{"formula": "beta-MoGe2", "sg": "I4/mmm", "case": "-3.6% uniaxial strain along [100], other dimensions held", "xc": "PET-MAD-S 1.6 (machine-learned potential)", "E_strain [meV/atom]": 19.14, "uniaxial stress σ (positive in tension) [GPa]": -11.61}
{"formula": "Zr2AuZn", "sg": "P4/mmm", "xc": "PBEsol", "remark": "without LO-TO splitting", "highest-frequency Γ mode without LO–TO splitting [cm^-1]": 187}
{"formula": "Al3BN2Sb2", "sg": "Cm", "xc": "optB88-vdW", "remark": "doubtful: it includes the strain energy of another functional's geometry", "formation energy per atom [eV/atom]": -0.34}
{"formula": "Sr2CaSnTe3Se", "sg": "Pm", "xc": "PBEsol", "formation energy per atom [eV/atom]": -1.39}
{"formula": "hafnium(IV) nitride", "sg": "C2/m", "case": "under biaxial strain of -1.5% in the (001) plane", "xc": "PBEsol", "remark": "doubtful", "total (electronic + ionic) dielectric constant": 39.3, "measured": "Hf3N4 (amorphous): static permittivity 30 (film, grown by atomic layer deposition)"}
{"formula": "Cd2Sn2AsP2Sb", "sg": "C2", "xc": "HSE12", "theoretical band gap [eV]": 0.81}
{"formula": "Sr2Zn2In2GaPb3", "sg": "C2", "xc": "r2SCAN", "softest optical mode frequency at q = 0 (negative if unstable) [cm^-1]": 25.30}
{"formula": "LaYO2BrI", "sg": "Imm2", "xc": "rVV10", "formation energy per atom [eV/atom]": -3.13}
{"formula": "Zr4Nb3", "sg": "I4/mmm", "xc": "r2SCAN+SOC", "mean atomic volume [Å^3/atom]": 20.7}
{"formula": "tetragonal potassium azide", "xc": "evGW0@PBEsol", "theoretical lowest direct band-gap energy E_dir [eV]": 7.616}
{"formula": "Sc6Ga2O", "sg": "Fm-3m", "xc": "MACE-MPA-0 (machine-learned potential)", "vL (polycrystal) [km s⁻¹]": 5.803, "polycrystalline transverse sound velocity [km s⁻¹]": 3.365, "elastic Debye temperature θD [K]": 418.4}
{"formula": "ScRhPt2", "sg": "P4/mmm", "xc": "r2SCAN", "density of states N(E) averaged over approximately EF ± 0.2 eV [states/eV per atom]": 0.803, "⟨vF⟩ [10⁵ m/s]": 4.468}
{"formula": "ruthenium diselenide", "sg": "P42/mnm", "xc": "PBEsol", "remark": "without LO-TO splitting", "highest-frequency Γ mode without LO–TO splitting [cm^-1]": 290}
{"formula": "AlB2N3", "sg": "Imm2", "case": "at 10 GPa", "xc": "HSE06", "theoretical lowest direct band-gap energy E_dir [eV]": 4.820}
{"formula": "NiSn", "sg": "P213", "xc": "BEEF-vdW", "mean atomic volume [Å^3/atom]": 16.9, "measured": "NiSn (P63/mmc): volume 18.18 Å³/atom (diffraction)"}
{"formula": "ScTi2InC", "sg": "P4/mmm", "xc": "SOGGA", "density of states N(E) averaged over approximately EF ± 0.2 eV [states/eV per atom]": 0.641, "G_Hill [GPa]": 103.9, "aggregate Young's modulus Y (VRH) [GPa]": 249.9, "single-crystal elastic constant C11 [GPa]": 309.0, "single-crystal elastic constant C12 [GPa]": 75.83, "single-crystal elastic constant C13 [GPa]": 49.96}